r²SCAN predicts that WSe3 (space group Pm-3m) has a mean atomic volume of 30 Å^3/atom. GGA-PBEsol predicts that Si2AlMo2N5 (space group R3m) has a crystallographic density D_x of 6.550 g cm⁻³, a ⟨d_NN⟩ of 1.961 Å, an a of 2.791 Å, a cell length c of 38.90 Å and an average distance from the Al site to its 6 nearest neighbors of 1.996 Å. GGA-PBE gives WVO5 (space group I4mm) (on the lattice of HfWO5) a net magnetization of 0.1 μB per atom. GGA-PBE predicts that SbFeNi2O6 (space group R3) has a maximum local spin moment of 1.512 μ_B. GGA-PBEsol gives TiSi2O6 (space group C222) a mean atomic volume of 16 Å^3/atom. r²SCAN predicts that CaPbZrHfO6 (space group I-4) has a harmonic mean of the directional hole effective masses of 1.216 m_0. GGA-PBE predicts that Ga2InBiO6 (space group R3) has a harmonic mean of the directional hole effective masses of 2.182 m_0. GGA-PBEsol gives WP2 (space group Cmc21) (+3.38% shear strain between [100] and [010]) a N(E) within ~0.2 eV of E_F of 0.180 states/eV per atom, a total energy per atom referenced to zero strain of 6.974 meV per atom and a shear component of the stress tensor of 4.565 GPa. GGA-PBE predicts that TiZrBa2O6 (space group P4/mmm) has an a of 5.823 Å, a cell length c of 4.155 Å, a crystallographic density D_x of 6.009 g cm⁻³, a ⟨d_NN⟩ of 2.203 Å, a min. Ba–1NN distance of 2.911 Å and a longest Ba bond length in the first coordination shell of 2.925 Å. Stillinger-Weber (force field) gives Zn4Cd2S3Te3 (space group Cm) (+3% biaxial strain in the (001) plane) a total energy per atom referenced to zero strain of 14.41 meV per atom and a half-trace of the in-plane stress tensor (compression negative) of 2.917 GPa. SevenNet-l3i5 (machine-learned potential) gives Nb2BiTaLi4O12 (space group R3) a mean atomic volume of 11 Å^3/atom. GGA-PBEsol predicts that TiLaNO2 (space group Pmma) has a mean atomic volume of 12 Å^3/atom. GGA-PBEsol gives Mo3NbTa (space group Cm) (+2% uniaxial strain along [010], other dimensions held) a N(E) within ~0.2 eV of E_F of 0.551 states/eV per atom, a total energy per atom referenced to zero strain of 7.808 meV per atom and a uniaxial stress (+ tensile, − compressive) of 8.054 GPa. PBE+D3(BJ) predicts that WMo3S8 (space group Pmm2) (-1% biaxial strain in the (010) plane) has a mean atomic volume of 17 Å^3/atom. GGA-PBE predicts that Pt2NCl (space group P42) (+1.5% biaxial strain in the (001) plane) (remark: doubtful) has a mean atomic volume of 21 Å^3/atom. As measured, Al2S3 (wurtzite) has a band gap of 4.1 eV (298 K). GGA-PBE predicts that Al2S3 (space group R-3c) has a calculated E_gap of 2.4 eV. HSE06@PBE predicts that W2AlLiO8 (space group P2) (-2.25% biaxial strain in the (100) plane) has a calculated E_g (direct) of 5.021 eV. PBE0@PBE predicts that Sr2Si (space group Pnma) has a calculated E_g (direct) of 1.402 eV. r²SCAN predicts that AlMnLiF6 (space group P321) has a net magnetization of 0.6 μB per atom. optB88-vdW predicts that TiSiC2 (space group R3m) (-2% biaxial strain in the (0001) plane) (remark: doubtful) has an effective mass of electrons of 0.79 m_0. GGA-PBEsol predicts that MnCo3 (space group P-6m2) (remark: doubtful) has a ΔE_f of 0.0 eV atom⁻¹. Experiment gives CoPt (P4/mmm) a formation enthalpy of -25 kJ/mol (thermochemical compilation). GGA-PBE gives CoPt (space group Pm-3m) a ΔE_f of 0.1 eV atom⁻¹. HSE gives a two-dimensional crystal of Sb2SeTe2 (remark: doubtful) an EA of 4.5 eV. r²SCAN gives PtFe3B4 (space group Imm2) (remark: doubtful) a mean atomic volume of 9 Å^3/atom.